DFT results

Formula & Symmetry & Functional & ΔEf [eV per atom] & measured \\
\hline
BaNiGeO & P4/nmm & r²SCAN+rVV10 & -1.50 & - \\
SiTeO4 & P21/m & r2SCAN meta-GGA & -1.98 & - \\
L12 FePd3 & - & r2SCAN meta-GGA & -0.16 & formation enthalpy -63.99 kJ/mol, or -0.1658 eV/atom (high-temperature direct synthesis calorimetry) \\
FePtB & Cmcm & r2SCAN meta-GGA & -0.20 & - \\
Heusler Co2TaGa & - & r2SCAN meta-GGA & -0.37 & - \\
HfAl4C4 & P-3m1 & HSE06 hybrid DFT & -0.36 & - \\
Gd2MgGeO6 & P21/c & r2SCAN meta-GGA & -3.08 & - \\
NiIn3V4O16 & P-1 & r²SCAN+U & -2.08 & - \\
SrMo2(PO4)3 & P-1 & r²SCAN+U & -2.56 & - \\
Ni2In2Ga & P-3m1 & DFT (PBEsol) & -0.28 & - \\
Hf12Al4C9 & P-31m & r2SCAN meta-GGA & -0.84 & - \\
RuSiAsP & Pnma & r2SCAN meta-GGA & -0.32 & - \\
Zn2(NH2)F3 & C2 & HSE06 hybrid DFT & -1.56 & - \\
Ta2MoN3 & P-62m & r2SCAN meta-GGA & -1.02 & - \\
Ta2W2O11 & C2 & r²SCAN+rVV10 & -2.66 & - \\
Ir4Si & Cmmm & r2SCAN meta-GGA & -0.13 & - \\
BaPt3Al2 & P6/mmm & r2SCAN meta-GGA & -1.03 & - \\
Ti24TaN26 & P3m1 & r2SCAN meta-GGA & -1.86 & - \\
CsLa4Al2Si8 & P-3m1 & r2SCAN meta-GGA & -0.53 & - \\
BaClF & Pnma & r2SCAN meta-GGA & -3.61 & - \\
Ta2CS & P-3m1 & r2SCAN meta-GGA & -0.93 & - \\
Ca4Cd5O8(OH)F & P-3m1 & HSE06+D3 & -2.06 & - \\
Mg8MoSn7Sb16 & P-4 & r²SCAN+rVV10 & -0.12 & - \\
ReTeSe & P-1 & r²SCAN+rVV10 & -0.24 & - \\